First-principles data

[HSE06+D3(BJ)] HgSbAs (space group C2/m, #12): computed energy gap = 0.00 eV
[r2SCAN meta-GGA] intermetallic Ti2VAu (space group Ama2, #40): density ρ = 9.144 g/cm3, average distance from each atom to its closest neighbor = 2.562 angstrom, a = 5.008 angstrom, lattice parameter b = 7.074 angstrom, c-axis lattice parameter = 7.046 angstrom, shortest Au–X distance (X any atom) = 2.771 angstrom
[r2SCAN+rVV10] C22H24O4 (space group P-1, #2) (remark: doubtful: the cell isn't fully relaxed): V/N = 9.0 Å³/atom
[rev-vdW-DF2] LaH2Br (space group R-3m, #166), under +0.75% shear between [11-20] and [0001]: hole effective mass mh* harmonically averaged over directions = 0.606 m_e, strain energy = 0.033 meV per atom, shearing stress (τ) = 0.081 GPa
[HSE06 hybrid DFT] chalcopyrite magnesium silicon arsenide, under +0.75% shear between [100] and [001]: computed min. direct gap = 1.839 eV, median of the energy distribution of optical transitions = 5.077 eV, strain energy = 0.194 meV per atom, shearing stress (τ) = 0.354 GPa [measured: unstrained MgSiAs2 (I-42d): band gap 1.83 eV]
[r2SCAN meta-GGA] intermetallic FePt3Zn2 (space group P4/mmm, #123): near-Fermi-level density of states (DOS, window half-width ≈ 0.2 eV) = 0.434 states/eV per atom, spin polarisation of the electronic states near the Fermi level = -37.53 %, maximum spin magnetic moment on a single atom = 3.424 μB
[GGA-PBEsol] CsAu (cesium auride) (space group Pm-3m, #221): V/N = 36.2 Å³/atom [measured: volume 38.71 Å³/atom (diffraction)]
[r2SCAN meta-GGA] intermetallic V2RhNi8 (space group C2/m, #12): computed energy gap = 0.00 eV
[MACE-MPA-0 (machine-learned potential)] intermetallic CoPd2Cu3Sn6 (space group P3m1, #156): formation energy per atom = -0.18 eV/atom
[vdW-DF3-opt2] TlMgSbBr6 (space group P312): hole effective mass mh* harmonically averaged over directions = 1.822 m_e
[GGA-PBEsol] Ru9Pt (space group P-6m2): near-Fermi-level density of states (DOS, window half-width ≈ 0.2 eV) = 0.857 states/eV per atom
[r2SCAN meta-GGA] Na2TlPO4 (space group I-42m, #121) (remark: doubtful): hole effective mass mh* harmonically averaged over directions = 0.876 m_e
[AK13] Nb12WO33 (niobium tungsten oxide) (space group C2, #5): computed energy gap = 2.51 eV
[r2SCAN+rVV10] R-phase BFO, under +5.4% shear between [1-100] and [11-20]: maximum spin magnetic moment on a single atom = 3.876 μB [measured: unstrained BiFeO3 (rhombohedrally distorted perovskite, R3c): ordered moment 4.11 μB (single crystal, for Fe)]
[r2SCAN meta-GGA] Pd5Cu3 (space group P4/mmm): V/N = 13.7 Å³/atom
[GGA-PBEsol] Fe2NiPtGe8 (iron nickel platinum germanide) (space group Immm, #71): formation energy per atom = -0.10 eV/atom